{"formula": "zinc selenide", "sg": "P6₂22, no. 180", "xc": "GGA-PBEsol", "atomic volume [Å^3/atom]": 20.1, "experiment": "ZnSe (F-43m): volume 22.55 Å³/atom (diffraction)"}
{"formula": "ordered CdS₀.₇₅Te₀.₂₅", "sg": "Cm, no. 8", "case": "-1.5% uniaxial strain along [100]", "xc": "N12", "atomic volume [Å^3/atom]": 26.9}
{"formula": "CuInNi₂", "sg": "P4/mmm, no. 123", "xc": "SevenNet-l3i5 (machine-learned potential)", "C44 [GPa]": 68.54, "Poisson's ratio (Hill)": 0.351, "aggregate compressional wave velocity VP [km s⁻¹]": 4.779, "transverse wave speed cT in a polycrystalline solid [km s⁻¹]": 2.291, "Debye temperature (elastic) [K]": 322.9}
{"formula": "Nb5Hf", "sg": "C2/m", "case": "-1% uniaxial strain along [100]", "xc": "r²SCAN", "cell parameter a [Å]": 10.28, "cell length b [Å]": 3.358, "c [Å]": 6.734, "D_calc [g/cc]": 9.550, "average nearest-neighbor distance ⟨dNN⟩ [Å]": 2.804, "shortest Hf–X distance (X in the first shell) [Å]": 2.944}
{"formula": "MgPt₃", "sg": "Cmmm, no. 65", "xc": "rev-vdW-DF2", "bulk modulus [GPa]": 201}
{"formula": "AgGe₂Pt₇", "sg": "Cm, no. 8", "xc": "SevenNet-0 (machine-learned potential)", "remark": "doubtful: it relaxed to a cell whose proportions differ from the given one's by over 8%; without LO-TO splitting", "maximum zone-center phonon frequency (no LO-TO splitting) [cm^-1]": 211}
{"formula": "Ge₂Ni₂PtRh", "sg": "P4mm, no. 99", "xc": "PET-OMat-S (machine-learned potential)", "bulk modulus [GPa]": 187}
{"formula": "Pb₂S₂Se₃Zn₃", "sg": "R3m, no. 160", "xc": "GGA-PBEsol", "theoretical direct gap Eg,dir [eV]": 0.942}
{"formula": "AgSc₃Se₈Y₂", "sg": "R3m, no. 160", "xc": "HSE", "D_calc [g/cc]": 4.630, "average nearest-neighbor distance ⟨dNN⟩ [Å]": 2.693, "cell parameter a [Å]": 8.054, "c [Å]": 20.16, "mean distance between the Y site and its first-shell neighbors [Å]": 2.795}
{"formula": "CsHgI₆In", "sg": "P312, no. 149", "xc": "HSE", "theoretical direct gap Eg,dir [eV]": 2.573}
{"formula": "AlInPSb", "sg": "Cm, no. 8", "xc": "r²SCAN", "remark": "doubtful", "me* [m₀]": 0.15}
{"formula": "corundum V2O3", "sg": "R-3c", "case": "+2% biaxial strain in the (11-20) plane", "xc": "r²SCAN", "remark": "doubtful", "lowest zone-center optical phonon frequency (negative if imaginary) [cm^-1]": 186.2}